{"compound": "ordered Sr2Ir2GaSi0.5Ge0.5", "space_group": "I4mm, tetragonal", "method": "vdW-DF-cx", "density of states N(E) averaged over approximately EF ± 0.4 eV [states/eV per atom]": 0.468, "ΔH_mix relative to Sr2Ir2GaGe (P4mm) and Sr2Ir2GaSi (P4mm) [meV atom⁻¹]": -1.003}
{"compound": "Cu8 Ni1", "space_group": "I4/mmm, tetragonal", "system": "lithium atom occupying a copper lattice site (next to 10 Cu and 2 Ni), 1/24 substitution", "method": "DFT-r2SCAN", "density of states N(E) averaged over approximately EF ± 0.4 eV [states/eV per atom]": 0.353}
{"compound": "Al3 Au4 La2 Si1", "space_group": "P-4m2, tetragonal", "method": "WC", "density of states N(E) averaged over approximately EF ± 0.4 eV [states/eV per atom]": 0.512}
{"compound": "TaWS3Se", "space_group": "Pm", "system": "Te substituting for S (site 6 of 6), 1 in 12", "method": "rVV10", "density of states N(E) averaged over approximately EF ± 0.4 eV [states/eV per atom]": 0.504}
{"compound": "chromium mononitride", "space_group": "I4/m, tetragonal", "system": "tungsten atom occupying a chromium lattice site, 1/12 substitution", "method": "SG4", "density of states N(E) averaged over approximately EF ± 0.4 eV [states/eV per atom]": 0.703}
{"compound": "ordered ZrPtSe3.5Te0.5", "space_group": "P3m1, trigonal", "method": "HSE06+D3(BJ)", "density of states N(E) averaged over approximately EF ± 0.4 eV [states/eV per atom]": 0.106}
{"compound": "C4 N1 Zr8", "space_group": "R-3m, rhombohedral", "method": "r²SCAN+SOC", "remark": "doubtful: the average over energy may be far from the value at the Fermi level itself, and can even change the other way", "density of states N(E) averaged over approximately EF ± 0.4 eV [states/eV per atom]": 0.363}
{"compound": "Cu1 S4 Sb1 Sn1", "space_group": "Imma, orthorhombic", "system": "lead atom occupying a tin lattice site, 1/4 substitution", "method": "r²SCAN-L", "density of states N(E) averaged over approximately EF ± 0.4 eV [states/eV per atom]": 0.325}
{"compound": "Ni1 Pd2 Si4", "space_group": "C2/m, monoclinic", "method": "DFT (LDA)", "density of states N(E) averaged over approximately EF ± 0.4 eV [states/eV per atom]": 0.319}
{"compound": "Ag1 Mo5", "space_group": "C2/m, monoclinic", "method": "DFT (LDA)", "density of states N(E) averaged over approximately EF ± 0.4 eV [states/eV per atom]": 0.698}
{"compound": "TiMnFe2Ir2Al2", "space_group": "P-4m2", "system": "Ru substituting for Fe, 1 in 8", "method": "TM", "density of states N(E) averaged over approximately EF ± 0.4 eV [states/eV per atom]": 0.440, "spin polarization P close to the Fermi level [%]": 87.46, "total magnetization of the cell [μ_B]": 12.01, "maximum atom-resolved spin moment [μ_B]": 2.800}
{"compound": "Fe3 Ga1 Si2", "space_group": "P6/mmm, hexagonal", "system": "cobalt atom occupying an iron lattice site, x_Co = 16.7%", "method": "DFT (LDA)", "density of states N(E) averaged over approximately EF ± 0.4 eV [states/eV per atom]": 0.715, "spin polarization P close to the Fermi level [%]": -49.85, "total magnetization of the cell [μ_B]": 6.655, "maximum atom-resolved spin moment [μ_B]": 1.414}
{"compound": "Ag2 Al5", "space_group": "I4/mmm, tetragonal", "method": "r²SCAN+rVV10", "density of states N(E) averaged over approximately EF ± 0.4 eV [states/eV per atom]": 0.338}
{"compound": "AlB2-type manganese diboride", "space_group": "P6/mmm, hexagonal", "method": "rVV10", "density of states N(E) averaged over approximately EF ± 0.4 eV [states/eV per atom]": 0.280, "maximum atom-resolved spin moment [μ_B]": 2.332, "observed": "ordered moment 2.6 μB (for Mn, by neutron diffraction)"}
{"compound": "rock-salt titanium monocarbide", "space_group": "Fm-3m, cubic", "system": "chromium atom occupying a titanium lattice site, x_Cr = 3.7%", "method": "DFT-PBEsol", "density of states N(E) averaged over approximately EF ± 0.4 eV [states/eV per atom]": 0.224}
{"compound": "TiCo2Al5", "space_group": "I4/mmm", "method": "DFT (LDA)", "density of states N(E) averaged over approximately EF ± 0.4 eV [states/eV per atom]": 0.511}